GeSi2 (space group C2/m)
functional: GFN1-xTB (tight binding)
calculated largest eigenvalue gap in the neighborhood of the Fermi level: 0.415 eV
calculated E_gap (HOMO-LUMO): 0.415 eV

Nb-Sn compound NbSn2 (space group Fddd), (010) slab, 9.9 Å thin film
functional: DFT (LDA)
remark: doubtful: it includes the strain energy of another functional's geometry
surface energy σ: 1.40 J/m^2

Mn-Fe-Ni compound MnFe2Ni9 (space group P4/mmm)
functional: MEAM (force field)
K0: 182 GPa

orthorhombic iron tetraboride(010), 7.9 Å thin film
functional: DFT (LDA)
remark: doubtful
surface energy σ: 4.14 J/m^2

CSi2 (space group Imma), (110) surface, 7.6 Å film
functional: DFT-PBEsol
mean distance to the closest neighbouring atom: 1.785 Å
film thickness (nucleus to nucleus): 7.026 Å
minimum nearest-neighbour distance: 1.500 Å

Mg2HgZn3O6 (space group C2)
functional: MACE-MPA-0+D3(BJ) (machine-learned potential)
atomic volume: 12.8 A^3/atom

La8O4Se3S5 (space group P1)
functional: PBEsol+D3(BJ)
remark: doubtful: it includes the strain energy of another functional's geometry
E_f: -2.74 eV per atom

gallium aluminum arsenide (GaAl5As6) (space group Pmm2)
functional: DFT-PBEsol
calculated band gap: 1.31 eV

Cd2TeS (space group P-4m2)
functional: Stillinger-Weber (force field)
VRH shear modulus G: 26.37 GPa
E_VRH: 67.06 GPa
ΔH_mix relative to CdTe (F-43m) and CdS (F-43m): 37.15 meV/atom
ν (Hill average): 0.272
longitudinal sound speed in the polycrystalline material: 3.917 km/s
polycrystalline shear wave velocity: 2.194 km/s

ZrTiO4 (zirconium titanate) (space group P2/c), (001) slab, 7.7 Å thin film
functional: rigid-ion Morse (force field)
surface energy σ: 1.44 J/m^2

Cd2SnO4 (cadmium stannate), thin (010)-oriented layer, approximately 10 Å thick
functional: AM05
E_vac − E_VBM: 5.84 eV

Ru2GeSi (space group P2_1)
functional: optB86b-vdW
remark: doubtful: it includes the strain energy of another functional's geometry
E_f: -0.40 eV per atom

GaInSSe (space group P-6m2), substitutional Cd impurity at the Ga site (Cd_Ga), site fraction 1/8
functional: PBE+D3(BJ)
remark: doubtful: the moment doesn't fit the electron count, so bands are partly filled on this k-mesh
net spin magnetisation per cell: 0.556 μ_B
maximum spin magnetic moment on a single atom: 0.032 μ_B

hafnium titanium silicide (HfTi3Si4) (space group Pm), substitutional Sc impurity at the Hf site (Sc_Hf), site fraction 1/4
functional: DFT-PBE
substitution energy E_sub: 0.09 eV

Ta-Nb-Ru compound Ta2NbRu3 (space group P4/mmm)
functional: DFT-PBEsol
lattice parameter a: 3.040 Å
cell parameter along the c axis: 10.12 Å
density: 13.46 g/cm3
mean distance to the closest neighbouring atom: 2.685 Å
minimum nearest-neighbour distance: 2.636 Å

Ti-Mo-Al compound TiMoAl4 (space group C2/m), (001) slab, 12.1 Å thin film
functional: DFT-PBEsol
work function φ: 4.27 eV

GeSi2N4 (space group Cc), substitutional C impurity at the N site (C_N) (site 2 of 4), doped with 12.5% carbon
functional: DFT-PBE
lattice parameter a: 6.616 Å
b: 9.585 Å
cell parameter along the c axis: 5.628 Å
average of the 3 shortest interatomic distances from the doping site: 1.854 Å
relative change in volume per atom: 2.176 %

scandium tantalum niobium oxide (Sc2TaNbO8) (space group Cm)
functional: MACE-MPA-0 (machine-learned potential)
remark: doubtful: the cell and its end members may not have kept one structure
ΔH_mix relative to ScTaO4 (Cmc21) and ScNbO4 (Cmc21): 3.107 meV/atom

ZrO2 (space group P42/nmc), neutral O vacancy, 48-atom cell, Zr-rich
functional: DFT-r2SCAN
ΔEf: 0.60 eV

Hf2ZrTiO8 (space group I-42m), neutral O vacancy (3-fold site), 24-atom cell
functional: DFT-PBE
avg. 1NN radial relaxation around the defect (+ outward, − inward): -0.028 Å
largest displacement magnitude among host-lattice atoms: 0.195 Å

Sn2TiSiO8 (space group C2/m)
functional: DFT-PBE
E_f: -2.15 eV per atom

monoclinic HfO2 (space group P21/c), (001) surface, 10.5 Å film
functional: DFT-r2SCAN
remark: doubtful: a label or description may not fit the structure that was computed
calculated band gap: 4.75 eV
experimental value: bulk HfO2 (monoclinic, P21/c): band gap = 6.0 eV (approximate)

C15 Cr2Nb (space group Fd-3m), substitutional W impurity at the Nb site (W_Nb), site fraction 1/8
functional: RPBE
remark: doubtful
electronic density of states near the Fermi level (within about 0.4 eV): 1.054 states/eV per atom

CsCl-type ruthenium aluminide
functional: DFT-PBEsol
lattice parameter a: 2.976 Å
density: 8.066 g/cm3
mean distance to the closest neighbouring atom: 2.577 Å
average distance between Ru and its 8 nearest neighbours: 2.577 Å
experimental value: a = 2.992 Å (diffraction), density = 7.87 g/cm³ (CsCl type (B2), theoretical density)

Fe-Ir-Mn compound FeIrMn2 (space group Fm-3m), neutral Ir-site vacancy (V_Ir), 32-atom supercell
functional: DFT-PBE
electronic density of states near the Fermi level (within about 0.4 eV): 1.052 states/eV per atom
spin polarization near the Fermi level: 72.88 %
net spin magnetisation per cell: 53.63 μ_B
maximum spin magnetic moment on a single atom: 2.954 μ_B

O3-potassium chromium disulfide(11-20), 5.4 Å thin film
functional: DFT-r2SCAN
maximum spin magnetic moment on a single atom: 3.188 μ_B

Fe2AsI (space group P4mm), 2D sheet, 4 monolayers
functional: rev-vdW-DF2
electronic density of states near the Fermi level (within about 0.2 eV): 0.638 states/eV per atom
spin polarization near the Fermi level: -1.54 %
maximum spin magnetic moment on a single atom: 2.362 μ_B

PbAl2O4 (space group Ama2), Si substituting for Al, 1 in 12
functional: r2SCAN+rVV10
substitution energy E_sub: 2.01 eV

β-Si3N4 (space group P63/m)
functional: MACE-MPA-0+D3(BJ) (machine-learned potential)
E_f: -1.29 eV per atom
experimental value: formation enthalpy = -828 kJ/mol, or -1.226 eV/atom (powder, 298.15 K, fluorine combustion calorimetry)

hafnium titanium oxide (HfTi3O8) (space group P-4m2), neutral Hf-site vacancy (V_Hf), 48-atom supercell, elemental reference states
functional: DFT-PBEsol
ΔEf: 17.04 eV

beta′-molybdenum trioxide (space group P2_1/c), neutral native O interstitial (O_i), supercell size: 32 atoms, chemical potential limit: Mo-rich
functional: DFT-r2SCAN
ΔEf: 4.52 eV

Mg (magnesium) (space group Fm-3m), (001) slab, 6.8 Å thin film
functional: PET-OMAD-S (machine-learned potential)
surface energy σ: 0.73 J/m^2
experimental value: Mg (P63/mmc): mean surface energy = 0.79 J/m²